Simulation summary

SevenNet-l3i5 (machine-learned potential) predicts that Cd1 Pb3 S1 Te3 (#47) has a volume of 31.6 Å³ per atom.
r²SCAN+rVV10 predicts that MoI₃ (molybdenum iodide) (#12) has a calculated band gap of 1.93 eV.
DFT (r2SCAN) predicts that C1 Ge1 Si1 Sn1 (#156) (at 10 GPa) has a volume of 17.0 Å³ per atom.
optB88-vdW predicts that LaCoO3 (R-3c) (remark: doubtful: it includes the strain energy of another functional's geometry) has a formation energy of -2.60 eV per atom. In experiments on it, the formation enthalpy is -1232 kJ/mol, or -2.554 eV/atom (powder, 298.15 K, acid solution calorimetry).
hybrid DFT (HSE06) predicts that Mg₂AgGaTe₄ (magnesium silver gallium telluride) (#121) (+4.5% uniaxial deformation along [001]) has a mean transverse strain of -1.679 %.
hybrid DFT (HSE06) gives In₅AlN₆ (indium aluminum nitride) (#25) a calculated band gap of 0.93 eV.
MS-B86bl gives ScCoNi₂B₂ (scandium cobalt nickel boride) (#66) a formation energy of -0.53 eV per atom.
LDA (VWN) gives ordered Ba₀.₅Ca₀.₅Eu₂ (#123) a net magnetic moment of 5.04 μB per atom.
rev-vdW-DF2 gives Ca₂IrInN (calcium iridium indium nitride) (#123) a density of states within about 0.4 eV of the Fermi level of 0.469 states/eV per atom.
DFT (PBEsol) predicts that 2H-Si₀.₅Ge₀.₅ has a volume of 21.2 Å³ per atom.
PET-OMat-S (machine-learned potential) gives BaTe₃ (barium telluride) (#12) a formation energy of -0.86 eV per atom.
DFT (PBEsol) predicts that the Hf-Ta-Nb-Au compound HfTaNbAu (#216) has a density of states within about 0.2 eV of the Fermi level of 0.855 states/eV per atom, a mean Fermi velocity of 3.337 10⁵ m/s, a shear modulus (Hill average) of 62.26 GPa, a Young's modulus (Hill average) of 167.7 GPa, an elastic constant C11 of 232.9 GPa and an elastic constant C12 of 156.4 GPa.
PET-OMat-S (machine-learned potential) predicts that the Ti-Nb-V-Co compound Ti₈NbVCo₂ (#139) (remark: doubtful: it relaxed to a cell whose proportions differ from the given one's by over 8%) has a shear modulus (Hill average) of 20.24 GPa, a Young's modulus (Hill average) of 57.55 GPa, a highest zone-centre vibration of the computed cell of 277.1 cm⁻¹, an energy of mixing from Ti4NbCo and Ti4VCo in the P4/mmm structure of 14.38 meV/atom, a Poisson's ratio (Hill average) of 0.422 and a longitudinal speed of sound in a polycrystal of 5.116 km/s.
DFT-LDA predicts that Ag1 B1 S2 (#15) ((001) biaxial strain, ε = -3%) has a lowest optical phonon at the zone centre (negative if imaginary) of 23.81 cm⁻¹.
PET-OMat-S (machine-learned potential) gives the Pd-Ag-Sn compound Pd₂AgSn₂ (#156) a lowest optical phonon at the zone centre (negative if imaginary) of 73.63 cm⁻¹.
DFT (PBEsol) predicts that the Ir-Cu compound IrCu (#99) has an elastic constant C33 of 256.9 GPa, an elastic constant C44 of 144.3 GPa, a Drude plasma energy (mean over directions) of 5.062 eV, a Drude plasma energy (in the basal plane) of 5.487 eV, a Drude plasma energy (along c) of 4.082 eV and a resistivity times mean free path, ρλ (mean over directions) of 8.847 10⁻¹⁶ Ω m².
BEEF-vdW predicts that the Hf-Mo compound Hf₅Mo (#65) has a calculated band gap of 0.00 eV.
hybrid DFT (HSE06) predicts that Ti₃TaC (titanium tantalum carbide) (#221) has a formation energy of -0.32 eV per atom.
SevenNet-0 (machine-learned potential) gives the Mn-Ru-Ni-Al compound MnRuNiAl (#216) (+0.75% uniaxial deformation along [001]) a lowest optical phonon at the zone centre (negative if imaginary) of 126.9 cm⁻¹.
DFT (PBEsol) gives Sc3In2YN6 (P-3m1) a hole mass (harmonic mean over directions) of 0.417 m_e, a shear modulus (Hill average) of 116.2 GPa, a Young's modulus (Hill average) of 290.4 GPa, an elastic constant C11 of 375.6 GPa and an elastic constant C12 of 111.0 GPa.
hybrid DFT (HSE06) gives SrAl₂O₄ (strontium aluminum oxide) (#5) a calculated smallest direct gap of 6.063 eV. In experiments on SrAl2O4 (P21), the optical gap is 6.5 eV (onset of fundamental absorption in VUV spectra).
DFT (PBEsol) gives C1 N1 Nb1 Ti1 (#187) a resistivity at 300 K of 37.2 μΩ cm.
DFT (r2SCAN) gives Bi1 In6 Sb2 Se1 Te2 (#12) (remark: doubtful: the cell and its end members may not have kept one structure) an energy of mixing from In6Sb3Te2Se and In6Bi3Te2Se in the C2/m structure of -0.524 meV/atom.
DFT (PBEsol) predicts that CsPbBiCl6 (P312) has a mean electron effective mass of 0.79 electron masses.
hybrid DFT (HSE06) predicts that InGaSb2 (I-42d) has a mean electron effective mass of 0.02 electron masses. Measurements on Ga0.5In0.5Sb (alloy, F-43m) find an electron mass of 0.029 m_e (polycrystal, 3.1e+17 carriers per cm³, 300 K, n-type).
PET-MAD-S 1.6 (machine-learned potential) predicts that Sc3ZrSn2 (P-4m2) (remark: without LO-TO splitting) has a highest zone-center phonon frequency of 245 cm⁻¹.
hybrid DFT (HSE06) predicts that BaMgIn₂Ge (barium magnesium indium germanide) (#44) has a lowest optical phonon at the zone centre (negative if imaginary) of 10.06 cm⁻¹.
SG4 predicts that As1 Ga4 P2 Sb1 (#156) (+1% uniaxial deformation along [1-100]) (remark: without LO-TO splitting) has a highest zone-center phonon frequency of 361 cm⁻¹.
DFT (r2SCAN) predicts that CdTiSO6 (P312) has a formation energy of -1.77 eV per atom.
PET-OMAD-S (machine-learned potential) gives Sn5SSe2Te2 (R3m) a lowest optical phonon at the zone centre (negative if imaginary) of 19.75 cm⁻¹.
HISS gives C1 Ge6 Si1 (#160) a volume of 19.3 Å³ per atom.
hybrid DFT (HSE06) gives Ba₄O₃ (barium oxide) (#215) ((111) biaxial strain, ε = +3.6%) a calculated smallest direct gap of 0.665 eV, an energy relative to the unstrained cell of 13.49 meV/atom and a mean in-plane stress, positive in tension of 1.821 GPa.